We ran GLLB-SC on TeS2 [P-3m1] and found that its calculated direct band gap is 1.070 eV.
When ordered Mg0.5Cd0.5S [P-4m2] is calculated with B3LYP, the calculated direct band gap is 3.437 eV.
When ZrCdSeO6 [P312] (on the lattice of CdTiSeO6) is calculated with HSE06 hybrid DFT, the calculated direct band gap is 3.885 eV.
We ran optB86b-vdW on InLi2Cl3 [Immm] and found that its calculated direct band gap is 3.103 eV.
We ran DSH on LiC2N3 [Cmcm] and found that its calculated direct band gap is 7.480 eV.
When Ga2HgS2Se2 [C2] is calculated with DD-RSH-CAM, the calculated direct band gap is 2.514 eV.
We ran DFT (PBEsol) on Li2Zn2AsP [Cm] (-1.2% uniaxial strain along [100]) and found that its calculated direct band gap is 0.750 eV.
When cubic InP [F-43m] is calculated with DFT (PBEsol), the calculated direct band gap is 0.566 eV. In experiments on it, the band gap is 1.35 eV (300 K).
We ran HSE06 hybrid DFT on GePtO4 [Cmmm] and found that its calculated direct band gap is 1.216 eV.
We ran LDA+SOC on Ag2RbFrTe2 [P-3m1] (remark: doubtful: the gap is so narrow that the bands may be crossed or inverted) and found that its calculated direct band gap is 0.048 eV.
We ran DFT (PBEsol) on GaB2As2Sb [I-4m2] (remark: doubtful: the gap is so narrow that the bands may be crossed or inverted) and found that its calculated direct band gap is 0.116 eV.
We ran DFT (PBEsol) on Pb3CdS3Se [R3m] (on the lattice of MgPb3S3Se) and found that its calculated direct band gap is 0.503 eV.
When InLuKCsCl6 [R3] is calculated with r2SCAN meta-GGA, the calculated direct band gap is 3.840 eV.
We ran HSE06 hybrid DFT on ordered Mg0.4Zn0.6S0.2Te0.8 [R3m] and found that its calculated direct band gap is 1.608 eV and its m_h* (harmonic average over directions) is 0.332 mₑ.
We ran DFT (PBEsol) on RhAsS [P213] and found that its calculated direct band gap is 1.546 eV.
When ZnAg2SiO4 [Pc] (-1.5% biaxial strain in the (001) plane) is calculated with revPBE0, the calculated direct band gap is 3.156 eV.
We ran HSE06 hybrid DFT on NiSrSeO6 [P312] (at 6 GPa) and found that its calculated direct band gap is 3.216 eV.
We ran LMBJ on Sr4Ba3O7 [Immm] (-3.6% uniaxial strain along [001], other dimensions held) and found that its calculated direct band gap is 4.101 eV.
When Al4As3Bi [P-43m] is calculated with GW (G0W0@r2SCAN), the calculated direct band gap is 1.141 eV.
When tetragonal NbYO4 (+1.6% biaxial strain in the (001) plane) is calculated with PBE0, the calculated direct band gap is 6.313 eV. In the lab, unstrained NbYO4 (monoclinic fergusonite, C2/c) shows a band gap of 4.55 eV (powder, UV-vis diffuse reflectance).
When NbLaBa2O6 [C2/m] (-1% uniaxial strain along [010]) is calculated with HSE06 hybrid DFT, the calculated direct band gap is 4.685 eV.
When Ga3B2As4Sb [R3m] is calculated with HSE06 hybrid DFT, the calculated direct band gap is 0.668 eV.
We ran DFT-LDA on VLiCdO4 [Cmcm] (at 5 GPa) and found that its calculated direct band gap is 2.824 eV.
We ran r2SCAN meta-GGA on GaCuCl4 [I-4] (+2% biaxial strain in the (001) plane) and found that its calculated direct band gap is 2.450 eV.
When RbCsGeCl4 [I4mm] (+1% uniaxial strain along [110]) is calculated with r2SCAN meta-GGA, the calculated direct band gap is 1.762 eV.
We ran r2SCAN0 on BeCaPH [P3m1] and found that its calculated direct band gap is 3.983 eV.
When ZnTiN2 [I-42d] (+2.25% shear strain between [001] and [100]) is calculated with DFT (PBEsol), the calculated direct band gap is 2.498 eV.
We ran B3PW91 on wurtzite CdSe (+1.6% biaxial strain in the (11-20) plane) and found that its calculated direct band gap is 1.519 eV. As measured, unstrained CdSe (P63mc) has a band gap of 1.8 eV (295 K).
When MgGeAs2 [Pna21] is calculated with r2SCAN meta-GGA, the calculated direct band gap is 1.298 eV.
When K4ZnSb2 [R-3m] (-2% biaxial strain in the (10-10) plane) is calculated with r2SCAN+D4, the calculated direct band gap is 1.429 eV.
When In5NP3As [Imm2] (-2% uniaxial strain along [100]) is calculated with r2SCAN+D3(BJ) (remark: doubtful: the gap is so narrow that the bands may be crossed or inverted), the calculated direct band gap is 0.099 eV.
When Li3PTe4 [P-43m] is calculated with HSE06 hybrid DFT, the calculated direct band gap is 1.926 eV, the m_h* (harmonic average over directions) is 1.353 mₑ, the Hill shear modulus is 3.49 GPa, the VRH-averaged elastic modulus E is 8.98 GPa, the elastic stiffness coefficient c11 is 15.31 GPa and the elastic stiffness coefficient c12 is 2.89 GPa.